Computed values

Within r2SCAN, orthorhombic Sc2HfPt3 (space group No. 71) is found to have a volume of 18.6 Å³/atom.

trigonal Zr2S2SeTe (space group No. 156) (biaxial ε∥ = +1%, (0001) plane) was studied in r2SCAN+D3(BJ), where its volume equals 25.7 Å³/atom.

InGeTe3 (space group R-3) was studied in HSE06+D3(BJ), where its volume equals 29.5 Å³/atom.

orthorhombic RhPdZnGa (space group No. 35) was studied in HSEsol, where its volume equals 13.4 Å³/atom.

Within r2SCAN+D3(BJ), orthorhombic F (space group No. 69) (at a pressure of 3 GPa) (remark: doubtful: two programs disagree under rVV10) is found to have a volume of 11.8 Å³/atom.

tetragonal KBiZr2O6 (space group No. 99) was studied in HSE06, where its volume equals 14.5 Å³/atom.

Within PBEsol, chalcopyrite AgAlTe2 (ε_[110] = +1.6%, uniaxial) is found to have a volume of 30.0 Å³/atom. Measurements on unstrained AgAlTe2 (I-42d) find a volume of 29.31 Å³/atom (diffraction).

Within PBEsol, rhombohedral NiPtF6 (space group No. 148) (biaxial ε∥ = +1.5%, (10-10) plane) is found to have a volume of 12.1 Å³/atom. In the lab, unstrained NiPtF6 (R-3) shows a volume of 12.00 Å³/atom (diffraction).

Within PBEsol, monoclinic HfTiRuPtSb2 (space group No. 9) is found to have a volume of 19.8 Å³/atom.

Within SOGGA, damiaoite (PtIn2) is found to have a volume of 21.3 Å³/atom. In the lab, it shows a volume of 21.48 Å³/atom (diffraction).

orthorhombic BaCaMo4O8 (space group No. 38) was studied in PET-OMat-S (machine-learned potential) (remark: doubtful: it relaxed to a cell whose proportions differ from the given one's by over 8%), where its volume equals 13.5 Å³/atom.

hexagonal BaAuSi (space group No. 194) was studied in HSE12s+SOC, where its volume equals 27.1 Å³/atom.

Within PBEsol, orthorhombic Ag4Al (space group No. 71) is found to have a volume of 16.3 Å³/atom.

Within PBEsol, tetragonal ZrTiCl4F2 (space group No. 139) is found to have a volume of 24.1 Å³/atom.

Within MS0, orthorhombic ordered Ba0.75Ca0.25S (space group No. 65) is found to have a volume of 30.8 Å³/atom.

Within GFN1-xTB (tight binding), Ge8SnSi (space group Cm) is found to have a volume of 24.7 Å³/atom.